Calculated properties

DFT-PBE gives YInAl₂N₄ in Pmm2 (remark: doubtful) a mean electron mass of 0.18 m_e.

DFT-PBEsol gives MnZnAl₄Te₈ in C2 (+1% (001) biaxial strain, out-of-plane dimension fixed) a net moment of 0.36 μB/atom.

rev-vdW-DF2 predicts that Ge₂AsScO₅ in P3m1 has a density of states within about 0.2 eV of the Fermi level of 0.292 states/eV per atom.

DFT-PBE predicts that Na₂ZnSe₂ in P2₁/c (using the Na₂ZnS₂ cell parameters) has a calculated smallest direct gap of 1.940 eV. In the lab, unstrained Na2ZnSe2 (Ibam) shows a band gap of 2.9 eV (powder, diffuse reflectance).

DFT-PBEsol gives Sc₃In₃AlN₇ in Cm ((001)-plane biaxial strain: +3%) an energy relative to the unstrained cell of 25.24 meV/atom and a mean in-plane stress, positive in tension of 11.57 GPa.

DFT-PBE gives HgMg₂STe₂ in P3m1 a shear modulus (Hill average) of 13.96 GPa, a Young's modulus (Hill average) of 37.37 GPa, an elastic constant C11 of 60.59 GPa, an elastic constant C12 of 28.67 GPa and an elastic constant C13 of 25.43 GPa.

DFT (LDA) gives Fe2Co2N in P4/mmm (+1.6% biaxial strain in the (001) plane) a net moment of 1.48 μB/atom.

DFT-PBEsol gives Cd₂Zn₆S₇Se in Cm ((010)-plane biaxial strain: -0.75%) a hole mass (harmonic mean over directions) of 0.427 m_e, an energy relative to the unstrained cell of 1.015 meV/atom and a mean in-plane stress, positive in tension of -0.901 GPa.

SevenNet-l3i5 (machine-learned potential) gives Zn2HfSnO6 in R3 (-1% uniaxial strain along [0001]) an energy relative to the unstrained cell of 0.613 meV/atom and a uniaxial stress, positive in tension of -1.651 GPa.

AM05 gives Sn₃In₂O₆ in I4/mmm a mean electron mass of 0.33 m_e.

PBE+D3(BJ) predicts that gallium(II) sulfide in P6₃mc has a calculated smallest direct gap of 1.627 eV. As measured, GaS (P63/mmc) has a smallest direct gap of 2.8 eV (298 K, approximate one-photon absorption edge).

DFT-PBEsol predicts that YScInN₃ in P3m1 ((112̄0)-plane biaxial strain: -2.4%) has a volume of 12.2 Å³/atom.

rigid-ion Morse (force field) predicts that TiSnSi2O8 in P3 (P3 order with 100% unlike pairs) has a volume of 20.8 Å³/atom.

DFT-PBE predicts that Rb₄PtPdF₁₂ in R3̄m has a mean electron mass of 5.05 m_e.

vdW-DF gives GeBi₄Te₇ in P3̄m1 an energy of formation of -0.23 eV/atom. In experiments on it, the formation enthalpy is -191 kJ/mol (quantitative DTA).

DFT-PBEsol predicts that CsAgO in I4/mmm (started as I-4m2) has an energy of formation of -0.82 eV/atom.

DFT-PBE predicts that TiAgGa2 in Fm-3m has a lowest optical phonon at the zone centre (negative if imaginary) of 123.8 cm⁻¹.

PBE0@PBE predicts that MgCdSSe in P3m1 (+3.6% uniaxial strain parallel to [112̄0]) has a calculated band gap of 3.24 eV.

DFT (LDA) predicts that Na₂Mg₃Te₄ in P4̄3m has a lowest optical phonon at the zone centre (negative if imaginary) of 53.32 cm⁻¹.

MACE-MPA-0 (machine-learned potential) gives VWO₅ in I4mm a volume of 17.5 Å³/atom.

Stillinger-Weber (force field) predicts that HgZnSeTe in R3m ((101̄0)-plane biaxial strain: -3%) has a volume of 27.0 Å³/atom.

DFT-HSE06 predicts that Sc₂Ge₂Te₅ in P3̄m1 (-3.6% uniaxial strain parallel to [0001]) has a calculated band gap of 0.86 eV.

DFT (LDA) predicts that RhCo₃Pt in R3m ((0001)-plane biaxial strain: -0.8%) has a net moment of 1.08 μB/atom.

DFT-r2SCAN predicts that Sr₂GaMnO₅F in Pmmm (remark: not the ground state) has a net moment of 0.31 μB/atom.